Computed values

formula & symmetry & functional & V/N [Å³/atom] & expt. \\
\hline
Sr3Au2Fe2O5Se2 & I4/mmm & PBEsol & 15.3 & - \\
SrTiO3 & Imma & PET-OMat-S (machine-learned potential) & 12.2 & SrTiO3 (Pm-3m): volume 11.85 Å³/atom (diffraction) \\
Y2Pd5Si2 & P4/mmm & r2SCAN+rVV10 & 16.9 & - \\
Cu4In3Bi & C2/m & r2SCAN & 19.2 & - \\
C6H10Br2N2Pt & P21/c & optB88-vdW & 11.8 & volume 12.18 Å³/atom (190 K, diffraction) \\
HfZrIr2Co2In2 & P-4m2 & HSE06 & 16.6 & - \\
TaWSi4 & P4/nmm & MACE-MPA-0 (machine-learned potential) & 14.0 & - \\
Co3PtNi2 & P3m1 & PBEsol & 11.4 & - \\